{"compound": "C24H16S2", "space_group": "P2_1", "method": "HSE06+D3(BJ)", "calculated smallest direct gap [eV]": 2.408}
{"compound": "ordered ZnS0.5Se0.25Te0.25", "space_group": "Pm", "system": "ε_biax = -0.8% in the (001) plane", "method": "HISS", "calculated smallest direct gap [eV]": 2.020}
{"compound": "calcium arsenide", "space_group": "P6_3/mmc", "method": "HSE", "calculated smallest direct gap [eV]": 2.267, "median energy of the optical transitions [eV]": 4.769}
{"compound": "monoclinic AgCNS", "system": "ε_biax = -1.5% in the (100) plane", "method": "LC-ωPBE", "calculated smallest direct gap [eV]": 8.871}
{"compound": "C6H11NO5", "space_group": "P1", "method": "PBE0", "calculated smallest direct gap [eV]": 7.528}
{"compound": "SnO", "space_group": "Pmn21", "system": "+1.8% shear strain between [001] and [010]", "measured": "unstrained SnO (P4/nmm): smallest direct gap = 2.27 eV", "method": "HSE06+D3(BJ)", "calculated smallest direct gap [eV]": 2.755, "hole mass (harmonic mean over directions) [m_e]": 0.661}
{"compound": "ordered Rb0.5K2.5As", "space_group": "P3m1", "method": "HSE", "calculated smallest direct gap [eV]": 0.758}
{"compound": "ordered Hf0.5Zr0.5O3", "space_group": "Pm", "method": "HSE06+D3(BJ)", "calculated smallest direct gap [eV]": 5.453, "median energy of the optical transitions [eV]": 11.24}
{"compound": "GaSCl", "space_group": "Amm2", "system": "ε_biax = -0.75% in the (001) plane", "method": "HSE12", "calculated smallest direct gap [eV]": 4.602}
{"compound": "Zn3P2O8", "space_group": "P-1", "system": "-2.25% uniaxial strain along [010], other dimensions held", "method": "HSE", "calculated smallest direct gap [eV]": 5.622, "hole mass (harmonic mean over directions) [m_e]": 1.710, "energy relative to the unstrained cell [meV/atom]": 2.406, "uniaxial stress, positive in tension [GPa]": -3.036}
{"compound": "C6H4BrNO", "space_group": "P2_1", "system": "pressurized to 8 GPa", "method": "TASK", "calculated smallest direct gap [eV]": 1.148}
{"compound": "C10H10O2S2", "space_group": "C2/c", "system": "ε_biax = +1.5% in the (010) plane", "method": "r2SCAN+rVV10", "calculated smallest direct gap [eV]": 3.783}
{"compound": "Cu2Bi2O2SSe", "space_group": "P4mm", "measured": "BiCuOS0.5Se0.5 (alloy, P4/nmm): band gap = 0.89 eV (infrared diffuse reflectance)", "method": "SCAN0", "calculated smallest direct gap [eV]": 2.262}
{"compound": "ordered Cs0.5Li0.5O4Br0.5Cl0.5", "space_group": "R3m", "method": "r²SCAN", "calculated smallest direct gap [eV]": 3.316}
{"compound": "antifluorite magnesium germanide", "system": "ε_biax = +2% in the (111) plane, all other strains zero", "measured": "unstrained Mg2Ge (antifluorite, Fm-3m): smallest direct gap = 1.64 eV (E0 transition at k = 0, tentative assignment, electroreflectance)", "method": "MN12-SX", "calculated smallest direct gap [eV]": 0.844}
{"compound": "C2HgN2Se2", "space_group": "P2_1/c", "system": "ε = -3% along [010], all other strain components zero", "method": "rVV10", "calculated smallest direct gap [eV]": 1.932}
{"compound": "MgHfTiO5", "space_group": "Cmc2_1", "system": "ε_biax = +0.8% in the (001) plane", "method": "SCAN+rVV10", "calculated smallest direct gap [eV]": 3.719}
{"compound": "V2MoO8", "space_group": "Cmm2", "system": "-0.75% uniaxial strain along [100]", "method": "DD-r2SCANH", "calculated smallest direct gap [eV]": 2.811}
{"compound": "scandium(III) selenide", "space_group": "Fddd", "system": "ε_biax = -1% in the (001) plane", "measured": "unstrained Sc2Se3 (Fddd): band gap = 2.13 eV", "method": "HSEsol", "calculated smallest direct gap [eV]": 1.316}
{"compound": "C3H12InN", "space_group": "R3m", "method": "M06", "calculated smallest direct gap [eV]": 6.663}
{"compound": "C24H56BiI9N4", "space_group": "P-1", "system": "ε = +3% along [010], all other strain components zero", "measured": "unstrained C24H56BiI9N4 (P-1): optical gap = 1.58 eV (absorption onset)", "method": "GGA-PBEsol", "calculated smallest direct gap [eV]": 2.105}
{"compound": "BaZr4O9", "space_group": "Pmmn", "method": "GW (G₀W₀@PBE)", "calculated smallest direct gap [eV]": 5.736}
{"compound": "ordered Ba0.5Sr0.5TiO3", "space_group": "Pmm2", "measured": "Ba0.5Sr0.5TiO3 (alloy, Pm-3m): smallest direct gap = 3.96 eV (film, optical transmittance)", "method": "HSEsol", "calculated smallest direct gap [eV]": 3.585}
{"compound": "ZrTiGe2O8", "space_group": "I-4", "method": "TM", "calculated smallest direct gap [eV]": 2.893}